First-principles data

At the DFT (r2SCAN) level, gold sesquioxide (space group #2) (spin polarisation off) shows a ρ of 11.14 g/cm³, an E_coh per atom of 3.13 eV atom⁻¹ and a DOS at the Fermi level of 0.326 per eV per atom. In the lab, Au2O3 (Fdd2) shows a density of 10.61 g/cm³.

At the r²SCAN+rVV10 level, F6OSiTi (space group #2) shows an E_f of -3.48 eV atom⁻¹.

At the a photovoltaic cell's simulation (drift-diffusion from r²SCAN+rVV10 and HSE06, with an input set by hand) level, beta-PbO (space group Pbcm) (light: 405, lifetime: 1, gap: HSE06, bands: semilocal, shift: -0.25) (remark: with an input set by hand) shows a power conversion efficiency under 405 nm laser illumination of 54.6 %, an open-circuit voltage under 405 nm laser illumination of 2.04 V, a short-circuit current per unit incident power under 405 nm laser illumination of 323 mA/W and a FF (laser, λ = 405 nm) of 83 %.

At the r²SCAN+rVV10 level, La2S5 (space group #136) shows a magnetization M of 0.00 μB/atom.

At the DFT (r2SCAN) level, CoPdSn (space group #129) shows a magnetization M of 0.00 μB/atom.

According to DFT (r2SCAN), Y3ZrP4 (space group R-3m) has a magnetization M of 0.00 μB/atom.

At the DFT (r2SCAN) level, MnCoGe (space group P63mc) shows a bulk modulus of 131 GPa.

At the hybrid DFT (HSE06) level, KS2Ti (space group #166) shows a computed energy band gap of 1.90 eV.

At the r²SCAN+rVV10 level, Ag5O4P (space group #2) shows an average volume per atom of 14.1 Å^3/atom.

According to DFT (r2SCAN), a (10-11) slab of beryllium silicon nitride (space group #166) has an ionization potential of 5.82 eV.

At the DFT (r2SCAN) level, CaO2Tl2 (space group #164) (spin polarisation off) shows a computed energy band gap of 2.20 eV.

According to r²SCAN+U+rVV10, Co2In2ZrTeO10 (space group P21/c) has a ρ of 6.59 g/cm³.

At the r²SCAN+rVV10 level, VAg2As2 (space group P-4m2) (remark: the magnetic order is undecided) shows a magnetization M of 0.20 μB/atom.

According to DFT (r2SCAN), a (101) slab of iron mononitride (space group #131) has a surface energy per unit area of 1.04 J m-2.

According to hybrid DFT (HSE06), BaBi2O6 (space group #162) has a computed energy band gap of 2.81 eV. In experiments on it, the band gap is 2.6 eV (powder, 295 K, diffuse reflectance).

According to DFT (r2SCAN), RbPoO3 (space group Pm-3m) has a bulk modulus of 125 GPa.

At the DFT (r2SCAN) level, F6Li2Nb (space group #162) shows an E_f of -3.26 eV atom⁻¹.

At the DFT (r2SCAN) level, Cl2Fe2O7P2 (space group #5) shows a ρ of 2.58 g/cm³, a formation energy with respect to competing phases of 17 meV atom⁻¹ and an E_coh per atom of 4.88 eV atom⁻¹.

At the r²SCAN+rVV10 level, cadmium selenate (space group #63) shows a magnetization M of 0.00 μB/atom.

According to r²SCAN+U, Lu4FeSbO10 (space group Pm) has a rigidity modulus of 89 GPa and an elastic modulus (E) of 228 GPa.

At the DFT (r2SCAN) level, rubidium niobate (space group #163) shows a computed energy band gap of 4.03 eV.

At the DFT (r2SCAN) level, terbium(III) hydride (space group #59) shows an E_f of -0.67 eV atom⁻¹.

At the r²SCAN+rVV10 level, NbOScSe3 (space group #2) shows an E_f of -1.82 eV atom⁻¹.

According to PBEsol+DMFT at 600 K with J = 0.94 eV and a fixed double counting, paramagnetic, CaLa3Fe2Ti2P2N6 (space group P4mm) (j: 0.94, double counting: fixed, bands: pbesol, kelvin: 600) has a gap in the paramagnetic DMFT spectral function of 0.0 eV, a DMFT mass enhancement of 1.73, a DMFT electronic specific heat coefficient per formula unit of 22.2 mJ/(mol K²), a maximum single-axis long-lived local moment of the paramagnetic phase from DMFT of 0.90 Bohr magnetons and a largest unscreened (instantaneous) local moment along one axis within DMFT of 2.04 Bohr magnetons.